{"compound": "ordered Ta0.25Nb0.75As0.5P0.5", "space_group": "Cm, No. 8", "system": "+2.25% biaxial strain parallel to (001)", "method": "PBEsol", "volume [Å³/atom]": 16.7}
{"compound": "ordered BaCuP0.5As0.5", "space_group": "P-6m2, No. 187", "system": "-1.5% biaxial strain parallel to (10-10)", "method": "r²SCAN", "volume [Å³/atom]": 23.7}
{"compound": "V4WC4N", "space_group": "R-3m", "method": "r²SCAN", "volume [Å³/atom]": 9.2}
{"compound": "ordered ZrPtSi0.25Ge0.75", "space_group": "Pm, No. 6", "method": "r2SCAN+SOC", "volume [Å³/atom]": 16.9}
{"compound": "Ca2Au5Al2", "space_group": "P4/mmm", "system": "+0.5% biaxial strain in the (100) plane", "method": "SevenNet-l3i5 (machine-learned potential)", "volume [Å³/atom]": 21.2}
{"compound": "Ga2Al6N4Sb3As", "space_group": "Cm, No. 8", "method": "PBEsol", "volume [Å³/atom]": 18.1}
{"compound": "rutile GeO2", "space_group": "P42/mnm", "method": "r²SCAN", "volume [Å³/atom]": 9.3, "measured": "volume 9.21 Å³/atom (diffraction)"}
{"compound": "Au2InBi2", "space_group": "P21/m, No. 11", "system": "-1.6% biaxial strain parallel to (100)", "method": "PBEsol", "volume [Å³/atom]": 25.4}